Calculated properties

We ran r2SCAN meta-GGA on AsScSr [No. 129] and found that its lattice constant a is 4.283 Å, its lattice constant c is 9.719 Å, its density is 3.866 g/cm³ and its mean distance to the nearest neighbour is 2.944 Å.

When lithium arsenide [No. 225] is calculated with DFT (PBEsol), the density is 2.832 g/cm³, the mean distance to the nearest neighbour is 2.632 Å, the lattice constant a is 6.078 Å and the mean distance from As to its 8 nearest neighbours is 2.632 Å. When it is measured, a = 6.214 Å (powder X-ray diffraction). When Li3As (Na3As type, P63/mmc) is measured, the density is 2.42 g/cm³.

We ran vdW-DF3-opt2 on BaLaSTe [No. 12] and found that its energy of formation is -1.94 eV per atom.

We ran r2SCAN meta-GGA on GeMg3Se8Zn3 [No. 12] and found that its volume is 20.8 Å³ per atom.

When ordered GaP0.4As0.4Sb0.2 [No. 160] is calculated with r2SCAN meta-GGA, the energy of formation is -0.39 eV per atom.

We ran r²SCAN+rVV10 on V [Im-3m] (+1.5% uniaxial strain along [111]) (remark: doubtful: the average over energy may be far from the value at the Fermi level itself, and can even change the other way) and found that its density of states within about 0.2 eV of the Fermi level is 1.684 states/eV per atom.

We ran r2SCAN meta-GGA on As2B3GaSb2 [No. 8] (-1% axial strain in the [010] direction) and found that its energy relative to the unstrained cell is 1.009 meV/atom and its uniaxial stress, positive in tension is -1.722 GPa.

When cubic indium nitride (biaxially strained by -1.6% in the (001) plane) is calculated with GFN1-xTB (tight binding), the energy relative to the unstrained cell is 2.965 meV/atom and the mean in-plane stress, positive in tension is -1.718 GPa.